Computed values

formula  space group  measured  method  volume [Å³ per atom]
TaSi  Pnma  -  r2SCAN  15.2
RaSr2O3  P-3m1  -  r2SCAN  19.1
Ba2CuO2Br  R-3m, #166  volume = 25.94 Å³/atom (diffraction)  HSE06  26.1
Ge(NH2)2F2  C2/m, #12  -  r2SCAN+D4  8.1